Simulation summary

r2SCAN+D4 predicts that orthorhombic IPZr (space group Pmmn) has a smallest energy separation to the next band among states near the valence band maximum of 0.26 eV, a smallest principal effective mass of holes of 0.10 m0, an effective hole mass m_h* along the direction of largest mass of 0.98 m0, a VB1–VB2 splitting at the VBM of 0.31 eV and an average in-plane electron effective mass of 0.57 m0. r2SCAN+D4 gives 2H-MoSSe (space group P6₃mc) a smallest energy separation to the next band among states near the valence band maximum of 0.32 eV, a smallest principal effective mass of holes of 0.77 m0, an effective hole mass m_h* along the direction of largest mass of 1.07 m0, a VB1–VB2 splitting at the VBM of 0.78 eV and an average in-plane electron effective mass of 0.68 m0. r2SCAN+D4 gives hexagonal MoTe₂ a smallest energy separation to the next band among states near the valence band maximum of 0.07 eV, a smallest principal effective mass of holes of 1.18 m0, an effective hole mass m_h* along the direction of largest mass of 1.79 m0, a VB1–VB2 splitting at the VBM of 0.53 eV and an average in-plane electron effective mass of 0.59 m0. r2SCAN+D4 gives SbBr3 (space group P63/mmc) a smallest energy separation to the next band among states near the valence band maximum of 0.04 eV, a smallest principal effective mass of holes of 0.36 m0, an effective hole mass m_h* along the direction of largest mass of 6.08 m0, a VB1–VB2 splitting at the VBM of 0.32 eV and an electron DOS effective mass m*_DOS (limited) of 2.14 m0. r2SCAN+U gives cubic FeLiO₂ (space group Fd3̄m) a smallest energy separation to the next band among states near the valence band maximum of 0.00 eV, a smallest principal effective mass of holes of 2.92 m0, an effective hole mass m_h* along the direction of largest mass of 2.92 m0, a VB1–VB2 splitting at the VBM of 0.00 eV, an energy separation between the CBM and the opposite-spin conduction band edge of 3.77 eV and a splitting between the spin-up and spin-down valence band maxima of 0.63 eV. r2SCAN+D4 gives tetragonal AgCuI₂ (space group I4̄2d) a smallest energy separation to the next band among states near the valence band maximum of 0.00 eV, a smallest principal effective mass of holes of 0.95 m0, an effective hole mass m_h* along the direction of largest mass of 0.98 m0, a VB1–VB2 splitting at the VBM of 0.02 eV, a largest effective mass of either carrier type along any direction of 0.98 m0 and a max(m*_DOS,e, m*_DOS,h) of 1.85 m0. r2SCAN+D4 predicts that monoclinic AsBiBr₂Zn (space group Pm) has a smallest energy separation to the next band among states near the valence band maximum of 0.05 eV, a smallest principal effective mass of holes of 0.13 m0, a VB1–VB2 splitting at the VBM of 0.11 eV and a hole effective mass averaged in the layer plane of 0.20 m0. r2SCAN+D4 gives monoclinic IScTe (space group P2₁/m) a smallest energy separation to the next band among states near the valence band maximum of 0.02 eV, a smallest principal effective mass of holes of 0.45 m0, an effective hole mass m_h* along the direction of largest mass of 1.16 m0, a VB1–VB2 splitting at the VBM of 0.09 eV, a hole effective mass averaged in the layer plane of 0.64 m0 and an energy separation between the CBM and the opposite-spin conduction band edge of 0.00 eV. r2SCAN+D4 predicts that orthorhombic BiBr₃ (space group Cmcm) has a smallest energy separation to the next band among states near the valence band maximum of 0.00 eV, a smallest principal effective mass of holes of 0.21 m0, an effective hole mass m_h* along the direction of largest mass of 44.03 m0, a VB1–VB2 splitting at the VBM of 0.02 eV and a hole effective mass averaged in the layer plane of 0.25 m0. r2SCAN+D4 predicts that trigonal GaGe₂Te (space group P3̄m1) has a smallest energy separation to the next band among states near the valence band maximum of 0.34 eV, a smallest principal effective mass of holes of 0.09 m0, an effective hole mass m_h* along the direction of largest mass of 0.81 m0, a VB1–VB2 splitting at the VBM of 0.44 eV, an averaged effective mass of the heavier carrier type (electron or hole) of 0.23 m0 and an e–h directional contrast of 12.0. r2SCAN+D4 predicts that monoclinic HfSe₃ (space group P2₁/m) has a smallest energy separation to the next band among states near the valence band maximum of 0.00 eV, a smallest principal effective mass of holes of 0.35 m0, an effective hole mass m_h* along the direction of largest mass of 5.02 m0, a VB1–VB2 splitting at the VBM of 0.27 eV and an average in-plane electron effective mass of 0.28 m0. Experimentally, HfSe3 (P21/m) has a hole mass of 1.17 m_e (along a, nano-ARPES). r2SCAN+U predicts that rhombohedral Cr₂LiO₆Sb (space group R3) has a smallest energy separation to the next band among states near the valence band maximum of 0.04 eV, a smallest principal effective mass of holes of 4.49 m0, an effective hole mass m_h* along the direction of largest mass of 10.79 m0 and a VB1–VB2 splitting at the VBM of 0.21 eV. r2SCAN+D4 predicts that CdGa2Se4 (space group R-3m) has a smallest energy separation to the next band among states near the valence band maximum of 0.00 eV, a smallest principal effective mass of holes of 0.97 m0, a VB1–VB2 splitting at the VBM of 0.33 eV, an energy separation between the CBM and the opposite-spin conduction band edge of 0.00 eV, a splitting between the spin-up and spin-down valence band maxima of 0.00 eV and an average in-plane electron effective mass of 0.12 m0. r2SCAN+D4 gives orthorhombic AsClSi (space group Pnnm) a smallest energy separation to the next band among states near the valence band maximum of 0.00 eV, a smallest principal effective mass of holes of 0.16 m0, an effective hole mass m_h* along the direction of largest mass of 16.39 m0, a VB1–VB2 splitting at the VBM of 0.04 eV and a hole effective mass averaged in the layer plane of 0.28 m0. r2SCAN+D4 gives cubic BiRhS (space group P2₁3) a smallest energy separation to the next band among states near the valence band maximum of 0.28 eV, a smallest principal effective mass of holes of 0.43 m0, an effective hole mass m_h* along the direction of largest mass of 0.43 m0, a VB1–VB2 splitting at the VBM of 0.62 eV and a largest effective mass of either carrier type along any direction of 0.94 m0. r2SCAN+D4 gives AlTe6I3 (space group R-3c) a smallest energy separation to the next band among states near the valence band maximum of 0.01 eV, a smallest principal effective mass of holes of 0.48 m0, an effective hole mass m_h* along the direction of largest mass of 1.44 m0, a VB1–VB2 splitting at the VBM of 0.11 eV, an energy separation between the CBM and the opposite-spin conduction band edge of 0.00 eV and an averaged effective mass of the heavier carrier type (electron or hole) of 0.86 m0. r2SCAN+U predicts that tetragonal CrO₄Sb (space group I4₁md) has a smallest energy separation to the next band among states near the valence band maximum of 0.31 eV, a smallest principal effective mass of holes of 2.66 m0, an effective hole mass m_h* along the direction of largest mass of 4.24 m0 and a VB1–VB2 splitting at the VBM of 0.36 eV. r2SCAN+D4 predicts that trigonal Ga₅Se₆Zn (space group P3̄m1) has a smallest energy separation to the next band among states near the valence band maximum of 0.12 eV, a smallest principal effective mass of holes of 0.32 m0, an effective hole mass m_h* along the direction of largest mass of 1.65 m0, a VB1–VB2 splitting at the VBM of 0.39 eV, an energy separation between the CBM and the opposite-spin conduction band edge of 0.00 eV and a splitting between the spin-up and spin-down valence band maxima of 0.00 eV. r2SCAN+U+rVV10 gives monoclinic Br₄MnSr (space group P2/m) a smallest energy separation to the next band among states near the valence band maximum of 0.00 eV, a smallest principal effective mass of holes of 1.42 m0 and a VB1–VB2 splitting at the VBM of 0.11 eV. r2SCAN+D4 gives triclinic BHg₂O₃ (space group P1̄) a smallest energy separation to the next band among states near the valence band maximum of 0.50 eV, a smallest principal effective mass of holes of 0.81 m0, an effective hole mass m_h* along the direction of largest mass of 6.52 m0, a VB1–VB2 splitting at the VBM of 0.77 eV, an in-plane m*_h,max/m*_h,min of 6.1 and an in-plane m*_h,min of 0.88 m0. r2SCAN+D4 predicts that 3R-WSe2 (space group R3m) has a smallest energy separation to the next band among states near the valence band maximum of 1.58 eV, a smallest principal effective mass of holes of 0.83 m0, an effective hole mass m_h* along the direction of largest mass of 0.93 m0, a VB1–VB2 splitting at the VBM of 1.67 eV and a hole effective mass averaged in the layer plane of 0.83 m0. Measurements on WSe2 (2H (Bernal-stacked) bilayer, P63/mmc) find a hole mass of 0.38 m_e (few layers, 2 layers, scanning SET compressibility). r2SCAN+D4 gives GeSbTe3 (space group R-3) a smallest energy separation to the next band among states near the valence band maximum of 0.88 eV, a smallest principal effective mass of holes of 0.44 m0, an effective hole mass m_h* along the direction of largest mass of 0.51 m0, a VB1–VB2 splitting at the VBM of 1.10 eV and an electron Fermi surface complexity factor of 1.0. r2SCAN+D4 gives orthorhombic ClGa₂PS (space group Pmn2₁) a smallest energy separation to the next band among states near the valence band maximum of 0.32 eV, a smallest principal effective mass of holes of 0.16 m0, a VB1–VB2 splitting at the VBM of 0.50 eV, a hole effective mass averaged in the layer plane of 0.26 m0, an energy separation between the CBM and the opposite-spin conduction band edge of 0.00 eV and a splitting between the spin-up and spin-down valence band maxima of 0.00 eV. r2SCAN+D4 predicts that tetragonal ordered ScOI₀.₅Cl₀.₅ (space group P4mm) has a smallest energy separation to the next band among states near the valence band maximum of 1.67 eV, a smallest principal effective mass of holes of 0.39 m0, a VB1–VB2 splitting at the VBM of 1.81 eV and a hole effective mass averaged in the layer plane of 0.39 m0.